- tetragonal Sn7Fe5 (space group I4mm, tetragonal), cadmium on the tin site (site 1 of 3), on 1 of 21 sublattice sites: DFT (r2SCAN) unit-cell parameter a 8.470 Å, cell parameter along the c axis 6.593 Å, doped-site bond distance d_avg, averaged over the 5 nearest neighbours 2.836 Å, ΔV/V (per-atom volumes) 0.020 %
- monoclinic AgNCO (space group P2_1/m, monoclinic): r²SCAN+D3(BJ) unit-cell parameter a 3.286 Å, cell parameter along the c axis 5.596 Å, D_calc 4.416 g/cm^3, average nearest-neighbor distance 1.425 Å, interaxial angle β in the conventional cell 92.70 degrees, average O nearest-neighbor distance 1.194 Å [experiment: a = 5.474, b = 6.378, c = 3.417 Å (neutron powder diffraction, on the paper's own axes), density 4 g/cm³ (293 K)]
- orthorhombic Mn5B2Ge (space group Fmmm, orthorhombic): DFT (PBEsol) unit-cell parameter a 7.844 Å, lattice constant b 7.844 Å, cell parameter along the c axis 10.32 Å
- trigonal Nb2TiPtS8 (space group P3m1, trigonal): r²SCAN+D3(BJ) unit-cell parameter a 3.425 Å, cell parameter along the c axis 22.79 Å